Computed values

Mg₂CdZnO₄ [No. 25], neutral vacancy on the O sublattice (V_O) (site 1 of 4), 32-atom supercell, referenced to the pure elements; PBEsol; formation energy E_f: 4.54 eV
(10-10) 4H-silicon carbide surface [No. 186], H-capped slab of thickness 5.4 Å; revPBE+D3(BJ); ionization potential: 5.03 eV
sodium lanthanum oxide [No. 141], Cd atom occupying a Na lattice site (Cd_Na), substituted fraction x = 1/8; r2SCAN (remark: doubtful); net magnetic moment of the simulation cell (spin only): 0.098 μ_B; maximum site-projected spin moment: 0.017 μ_B
alpha-CsCl [Pm-3m]; PET-OMAD-S (machine-learned potential); G_H: 10.53 GPa; E_VRH: 26.44 GPa; stiffness matrix element C11: 36.80 GPa; stiffness matrix element C12: 8.64 GPa; stiffness matrix element C44: 8.65 GPa; VRH Poisson's ratio: 0.256 [experimental value: shear modulus 10.1 GPa, Young's modulus 25 GPa, C11 36.4 GPa (single crystal, 293 K, ultrasonic), C12 8.82 GPa (CsCl type, single crystal, 298 K, adiabatic), C44 8.04 GPa (CsCl type, single crystal, 298 K), Poisson's ratio 0.27 (cubic, 293 K, polycrystal average from single-crystal data)]
In₂TeSe [No. 156]; r2SCAN+D3(BJ); lattice parameter along the a axis: 4.176 Å; unit cell dimension c: 17.29 Å; volumetric mass density: 5.548 g/cm3; average distance from each atom to its closest neighbor: 2.741 Å; mean interlayer distance: 8.642 Å
h-gallium telluride, two-dimensional crystal, 1-layer; PBE+D3(BJ); average distance from each atom to its closest neighbor: 2.564 Å; distance between the outermost atomic planes: 5.006 Å; lattice parameter along the a axis: 4.082 Å
bcc niobium; PBEsol; average DOS within approximately ±0.4 eV of the Fermi level: 1.373 states/eV per atom; orientationally averaged unscreened plasma frequency: 9.121 eV; ρ × λ (directional average): 3.954 10⁻¹⁶ Ω m² [experimental value: plasma energy 7.91 eV (from infrared Drude fit, optical), product of resistivity and mean free path 3.72 10⁻¹⁶ Ω m² (the material constant of Mayadas et al.)]
YInCl₂ [No. 160], two-dimensional crystal, layer count 3; PBE+D3(BJ) (remark: doubtful); work function φ: 4.56 eV
RhPtO₄ [No. 156], P atom occupying an O lattice site (P_O) (site 2 of 4), substituted fraction x = 1/16; SevenNet-l3i5 (machine-learned potential) (remark: doubtful: it includes the strain energy of another functional's geometry); ΔE_sub: 1.64 eV
TaNbVN₃ [No. 156], neutral vacancy on the vanadium sublattice (v_V), 24-atom supercell, referenced to the pure elements; PET-OMat-S (machine-learned potential); formation energy E_f: 3.61 eV
FeOCl-type titanium nitride iodide; PBE+D3(BJ); E_f: -1.35 eV per atom
Ga₂Al₃As₂P₃ [No. 8]; PET-OMAD-S (machine-learned potential); G_H: 40.52 GPa; E_VRH: 103.0 GPa; highest Γ-point phonon frequency of the simulation cell: 430.6 cm⁻¹